DFT results

* CrSi (P212121): DFT (r2SCAN) E_form -0.1 eV/atom; vs experimental value: CrSi (P213): formation enthalpy = -53.3 kJ/mol (298 K, Knudsen effusion mass spectrometry)
* CoAg₇ (Fm3̄m, No. 225), at the lattice parameters of CoPd₇: DFT (r2SCAN) magnetic moment 0.2 μB per atom
* Fe₇SnAl₄ (P3̄m1, No. 164): HLE17 DOS near EF (about ±0.4 eV) 0.668 states/eV per atom, spin polarization around the Fermi energy -59.88 %, maximum local spin moment 2.623 Bohr magnetons
* La₃FeIn (Pm3̄m, No. 221): DFT (PBEsol) DOS near EF (about ±0.2 eV) 0.822 states/eV per atom
* SnHfMoSe₆ (P3m1, No. 156): rVV10 calculated bandgap 0.0 eV
* Au₂InBi₂ (P2₁/m, No. 11): DFT (PBEsol) shortest Au–neighbor distance in the first coordination shell 2.769 Å, longest Au bond length in the first coordination shell 3.340 Å
* ordered AgCl₀.₅I₀.₅ (P3m1, No. 156), +1.5% [112̄0] uniaxial strain: GFN1-xTB (tight binding) volume 32 Å³ per atom
* USbAs (P4/nmm, No. 129): mBEEF magnetic moment 0.5 μB per atom
* Hg2Ge2SeS (Fmm2): DFT (PBEsol) (remark: doubtful) c-axis lattice parameter 14.55 Å
* YCo5 (P6/mmm), +0.5% uniaxial strain along [11-20]: DFT (PBEsol) DOS near EF (about ±0.2 eV) 1.519 states/eV per atom, spin polarization around the Fermi energy -78.24 %, maximum local spin moment 1.570 Bohr magnetons, E_strained − E_unstrained 0.156 meV/atom, tension-positive uniaxial stress 0.760 GPa; vs experimental value: unstrained YCo5 (P6/mmm): ordered moment = 1.48 μB (for Co, 290 K, neutron powder diffraction)
* PuTl₃ (Pm3̄m, No. 221), +1.5% biaxial strain parallel to (111): DFT (PBEsol) a 4.718 Å, mass density 13.56 g/cm^3, mean NN distance 3.309 Å, shortest Tl–neighbor distance in the first coordination shell 3.309 Å, longest Tl bond length in the first coordination shell 3.362 Å, out-of-plane strain ε⊥ for the (111) orientation -0.917 %; vs experimental value: unstrained PuTl3 (disordered Mg type, P63/mmc): density = 12.4 g/cm³ (from X-ray cell)
* cotunnite-type cadmium fluoride, +3% biaxial strain parallel to (010): DFT (r2SCAN) (remark: doubtful: two programs disagree under PBEsol) directional harmonic mean hole mass ⟨1/mh*⟩⁻¹ 5.735 m0
* BeCdGe2P4 (I-4): PET-OMAD-S (machine-learned potential) volume 20 Å³ per atom
* NbF4 (I4/mmm), +1% biaxial strain in the (001) plane: r2SCAN+D3(BJ) out-of-plane strain ε⊥ for the (001) orientation -0.086 %
* CsScHgF₆ (P312, No. 149): SevenNet-0 (machine-learned potential) volume 22 Å³ per atom
* SnSeTe (C2/m, No. 12), -1% biaxial strain parallel to (100): DFT (PBEsol) a 13.31 Å, b 4.018 Å, c-axis lattice parameter 7.017 Å, mass density 6.585 g/cm^3, mean NN distance 2.841 Å, shortest Te–neighbor distance in the first coordination shell 2.967 Å
* alpha-UH₂O₄: DFT (r2SCAN) (remark: doubtful: two programs disagree under PBEsol) shortest U–neighbor distance in the first coordination shell 1.785 Å, longest U bond length in the first coordination shell 1.785 Å
* LaAg₃Sb₂ (P3̄m1, No. 164): DFT (PBEsol) E_form -0.4 eV/atom
* CaPt₂ZnSn (P4/nmm, No. 129): PET-OMat-S (machine-learned potential) volume 21 Å³ per atom
* C54 RuAl₂, +2.4% [010] uniaxial strain: sX-LDA calculated smallest direct gap 1.395 eV
* NaBiS₂ (sodium bismuth sulfide) (P4/mmm, No. 123): PET-MAD-S 1.6+D3(BJ) (machine-learned potential) ΔE relative to the I41/amd configuration 70.50 meV/atom
* La₂ScAg (I4/mmm, No. 139), at the lattice parameters of La₂YAg: DFT (PBEsol) mean NN distance 3.211 Å, ⟨d⟩ from the Sc site to its 4 NNs 3.055 Å
* FeCo4Pt (F-43m): DFT (r2SCAN) magnetic moment 1.8 μB per atom
* In3Te (Imm2): HSEsol calculated bandgap 0.0 eV